[GGA-PBE] monoclinic ordered In0.5GaAl0.5O3 (Cm, No. 8): mean atomic volume = 12 Å³/atom
[GGA-PBE] Cd5S4Se (R3m): a = 4.231 Å, lattice parameter c = 51.87 Å, calculated density = 4.765 g cm⁻³, mean nearest-neighbour distance = 2.578 Å, shortest center-to-vertex distance in the Se coordination polyhedron = 2.644 Å, maximum first-shell bond length around selenium = 2.680 Å
[GGA-PBE] L12 Pt3Ti (Pm-3m, No. 221): mean atomic volume = 15 Å³/atom [expt.: volume 14.80 Å³/atom (diffraction)]
[MACE-MPA-0 (machine-learned potential)] hexagonal CuNb (P-6m2, No. 187) (remark: without LO-TO splitting): highest-frequency Γ mode without LO–TO splitting = 194 cm⁻¹
[HSE] PtSnTe4, 2D sheet: calculated Eg = 0.4 eV
[PET-MAD-S 1.6 (machine-learned potential)] trigonal Al2Ta5TiC4 (P3m1, No. 156), -2.4% axial strain along [11-20] at fixed cross-section: E_strained − E_unstrained = 7.532 meV per atom, σ (uniaxial, tension positive) = -7.843 GPa
[LDA] hexagonal Rh3La7 (P63mc, No. 186) (remark: doubtful: it includes the strain energy of another functional's geometry): E_form = -0.5 eV per atom
[GGA-PBE] SrAl2PbO6 (P4/mmm), at 2 GPa: mean atomic volume = 11 Å³/atom